filled skutterudite ThFe4P12: theory against experiment

### Volume
| source | value | notes |
|---|---|---|
| PBE | 13.99 Å³/atom | calculated |
| PBEsol | 13.55 Å³/atom | calculated |
| r2SCAN | 13.86 Å³/atom | calculated |
| expt. | 13.96 Å³/atom | diffraction |

### Lattice constant a
| source | value | notes |
|---|---|---|
| PBEsol | 7.723 Å | calculated |
| r2SCAN | 7.781 Å | calculated |
| expt. | 7.8 Å | filled skutterudite |